Calculated properties

With PBE+D3, we obtain for NbSe3 in P21/m a magnetic moment per atom of 0.00 μB per atom.
With HSEsol, we obtain for AlB2-type CrB2 in P6/mmm a magnetic moment per atom of 0.75 μB per atom.
Calculations on cubic CeAl2 in Fd-3m with RPBE yield a magnetic moment per atom of 0.32 μB per atom.
With r2SCAN+U, we obtain for CuMnO2 in C2/m (remark: in its own antiferromagnetic order) a magnetic moment per atom of 0.00 μB per atom.
With r2SCAN+D3, we obtain for cubanite (CuFe2S3) in Pnma (remark: D3 may have made this false; in its own antiferromagnetic order) a magnetic moment per atom of 0.00 μB per atom.
With B3LYP, we obtain for LuCo3B2 in P6/mmm a magnetic moment per atom of 0.05 μB per atom.
With RPBE, we obtain for cubic perovskite KNiF3 (remark: in its own antiferromagnetic order) a magnetic moment per atom of 0.00 μB per atom.
With r²SCAN, we obtain for L12 ScPt3 in Pm-3m a magnetic moment per atom of 0.00 μB per atom.
With LDA, we obtain for C15 LaRh2 in Fd-3m a magnetic moment per atom of 0.00 μB per atom.
With LDA, we obtain for cubic Laves phase HfZn2 a magnetic moment per atom of 0.06 μB per atom.
Calculations on beta-pyrochlore KOs2O6 with PBE+D3 yield a magnetic moment per atom of 0.00 μB per atom.
With PBE0, we obtain for B20 FeGe in P213 (remark: in its own antiferromagnetic order) a magnetic moment per atom of 0.00 μB per atom. In experiments on it, the net moment is 0.5 μB/atom (on a bulk sample).
With LAK, we obtain for tetragonal Ba2Cu3O4Cl2 in I4/mmm a magnetic moment per atom of 0.09 μB per atom.
With revPBE+D3, we obtain for L21 Co2MnGe a magnetic moment per atom of 1.25 μB per atom. When Co2MnGe (Fm-3m) is measured, the net moment is 1.25 μB/atom (at 5 K, by SQUID magnetometry, on a polycrystal).
With r2SCANh, we obtain for trigonal CoBr2 in P-3m1 (remark: in its own antiferromagnetic order) a magnetic moment per atom of 0.00 μB per atom.
With AM05, we obtain for kagome Fe3Sn2 a magnetic moment per atom of 1.19 μB per atom. In the lab, it shows a net moment of 1.18 μB/atom (roughly, at 5 K).
Calculations on C14 ScMn2 in P63/mmc with B3LYP yield a magnetic moment per atom of 0.01 μB per atom.
Calculations on rhombohedral YbFe2O4 in R-3m with GGA-PBEsol yield a magnetic moment per atom of 0.06 μB per atom.
Calculations on Nb5Ge3 in I4/mcm with r2SCAN+rVV10 yield a magnetic moment per atom of 0.00 μB per atom.
With r2SCANh, we obtain for cubic EuF2 a magnetic moment per atom of 2.33 μB per atom.
With LDA, we obtain for O3-LiVO2 a magnetic moment per atom of 0.00 μB per atom.
With rev-vdW-DF2, we obtain for C15 LaRu2 a magnetic moment per atom of 0.00 μB per atom.
With RPBE, we obtain for hcp Sc in P63/mmc a magnetic moment per atom of 0.47 μB per atom.
Calculations on rhombohedral CuCrO2 in R-3m with vdW-DF3-opt2 (remark: in its own antiferromagnetic order) yield a magnetic moment per atom of 0.00 μB per atom.
Calculations on orthorhombic YbFeO3 with r2SCAN+D4 (remark: in its own antiferromagnetic order) yield a magnetic moment per atom of 0.00 μB per atom. In the lab, it shows a saturation moment per atom of 0.009 μB (orthoferrite, in a saturating field, weak ferromagnetic moment of canted antiferromagnet).
With GGA-PBE, we obtain for brownmillerite-type Sr2Co2O5 in Ima2 a magnetic moment per atom of 0.11 μB per atom.
With BLYP, we obtain for D03 Fe3Al a magnetic moment per atom of 1.50 μB per atom. When it is measured, the saturation moment per atom is 1.3 μB.
With r²SCAN, we obtain for monoclinic K2EuSiSe5 in P21/c a magnetic moment per atom of 0.78 μB per atom.
With r2SCAN+U, we obtain for natalyite (NaVSi2O6) (remark: in its own antiferromagnetic order) a magnetic moment per atom of 0.00 μB per atom.
With rVV10, we obtain for Y-124 (Ba2YCu4O8) a magnetic moment per atom of 0.00 μB per atom.
With r2SCAN+rVV10, we obtain for L12 CrPt3 in Pm-3m a magnetic moment per atom of 0.73 μB per atom. When it is measured, the net moment is 0.63 μB/atom (from the magnetisation, on an annealed alloy).
With LDA, we obtain for Cu2MnIn in Fm-3m a magnetic moment per atom of 0.87 μB per atom. In experiments on it, the saturation moment per atom is 1 μB.